Calculated properties

HSE06 run on MgY₂ (#139), (100) in-plane biaxial strain of +1.5% finished: calculated band-gap energy = 0.00 eV
rVV10 run on C2H6S6 (P21/c) finished: calculated band-gap energy = 0.75 eV
BLYP run on Mg₅Hf₃ (#139) finished: calculated band-gap energy = 0.00 eV
evGW0@r2SCAN run on MgB₂GeO₆ (#148) finished: calculated band-gap energy = 7.97 eV
PBEsol+DMFT run on Sc₃FeSn (#221) finished: calculated band-gap energy = 0.00 eV
HSE06 run on HfTi2VN4 (Cm) finished: calculated band-gap energy = 0.00 eV
r2SCAN run on SrC₄O₄ (#141) finished: calculated band-gap energy = 4.31 eV
HSE06 run on LuPdAl (#62), under uniaxial strain of -1.5% in the [001] direction finished: calculated band-gap energy = 0.00 eV
HSE06 run on chalcopyrite CuAlTe₂ finished: calculated band-gap energy = 2.20 eV; vs expt.: band gap 2.06 eV (chalcopyrite, 300 K)
HSE06 run on PdS₂ (#58), (100) in-plane biaxial strain of +2.4% finished: calculated band-gap energy = 0.00 eV; vs expt.: unstrained PdS2 (Pbca): band gap 0.7 eV
PBEsol run on HfMoCN (#156), lattice fixed to that of NbMoCN finished: calculated band-gap energy = 0.00 eV
HSE06+D3 run on C₆H₅ClN₂ (#2) finished: calculated band-gap energy = 3.51 eV